r2SCAN predicts that a neutral Cu vacancy defect in tetragonal CuMg2GaSe4 (space group I-42m, #121) has a change in total supercell magnetisation on introducing a vacancy of 0.00 μ_B.
r2SCAN gives CaNbN2 (space group R-3m) a mass density of 5.53 g/cc, a decomposition energy (negative if stable) of 19 meV per atom, an E_coh of 5.90 eV per atom and a DOS at the Fermi level of 0.41 per eV per atom.
HSE06 predicts that monoclinic Mg2HgTe3 (space group Cc, #9) has a computed bandgap of 2.08 eV.
vdW-DF-cx predicts that Pd2S3 (space group Pmmn) has a ΔE_vac across an isolated layer of 0.00 eV.
PBEsol gives monoclinic Ti8C2N3 (space group C2/m, #12) an elastic shear modulus of 114 GPa and an elastic modulus of 286 GPa.
r2SCAN predicts that Y2ScS3 (space group P-3m1) has a B0 of 101 GPa.
PBEsol ΔSCF, scaled to measurement gives monoclinic CaAl2O4 (space group P2_1/m, #11) an est. first 4f-to-5d transition energy of Ce(III) in absorption of 3.20 eV.
r2SCAN gives tetragonal ScCu3 (space group I4/mmm, #139) a total magnetic moment per atom of 0.00 μB per atom.
r2SCAN gives orthorhombic Sc4BiS2 (space group Cmcm, #63) an elastic shear modulus of 45 GPa and an elastic modulus of 115 GPa.
r2SCAN gives Pb5Cu2(CO3)(SO4)3(OH)6 (space group Pmn21) a formation energy of -1.35 eV per atom.
PBEsol predicts that the (131) surface of La2SnSb (space group Cmcm) has a surface energy of 0.82 J/m^2.
r2SCAN gives the orthorhombic CaPd5P2(121) surface (space group Immm, #71) a WF of 4.43 eV.
r2SCAN predicts that the hexagonal Sc2Fe3Si(11-22) surface (space group P6_3/mmc, #194) has a WF of 3.69 eV.
r2SCAN predicts that cubic TiNb3C3 (space group Pm-3m, #221) has a B0 of 266 GPa.
r2SCAN+rVV10 predicts that SrZn2As2 (space group P-3m1) has an electron density-of-states effective mass of 0.55 m0, a m*_DOS,h of 0.64 m0, a minimum energy separation to the next conduction band for states near the CBM of 0.57 eV, a m*e along the lightest axis of 0.11 m0, a heaviest principal electron mass of 16.15 m0 and an energy separation between the CBM and the opposite-spin conduction band edge of 0.00 eV.
r2SCAN+rVV10 predicts that PtAu2Sn4 (space group C2/m) has an elastic shear modulus of 33 GPa and an elastic modulus of 88 GPa.
BEEF-vdW, on RPBE's structures predicts that the hexagonal Mg2IrAl(0001) surface (space group P6_3/mmc, #194) has an E_ads(C) from BEEF-vdW of 3.03 eV, a BEEF-vdW adsorption energy of CH3 of 0.86 eV and a carbon adsorption energy minus CH3 adsorption energy calculated with the BEEF-vdW functional of 2.16 eV.
the study of a defect (r2SCAN, against HSE06's band edges) predicts that a Co interstitial in γ-Y2Si2O7 has an E_form (mid-gap Fermi level, growth conditions favoring the defect) of 2.70 eV and a ΔEf of the interstitial (EF at mid-gap, μ of the pure element) of 2.70 eV.
r2SCAN predicts that the tetragonal ScMo2O6(110) surface (space group P4_2/mnm, #136) has a WF of 4.53 eV.
r2SCAN gives Ba2Mn2As2O (space group C2/m) (remark: another defect is cheaper) a lowest antisite pair formation energy of 4.65 eV.
r2SCAN gives a neutral N vacancy defect in orthorhombic Mg2InAsN4 (space group Pmn2_1, #31) (nitrogen chemical potential at its upper limit) a ΔEf of 2.37 eV.
r2SCAN predicts that trigonal Pt15GaSi24 (space group P3m1, #156) has a formation energy of -0.48 eV per atom.
the study of a defect (r2SCAN, against HSE06's band edges) predicts that Pd at the Ag position in triclinic Ag2CuAsO4 (space group P1, #1) has an E_form (mid-gap Fermi level, growth conditions favoring the defect) of 0.93 eV.
HSE06 predicts that CuAlSeS (space group I212121) has a computed bandgap of 2.63 eV.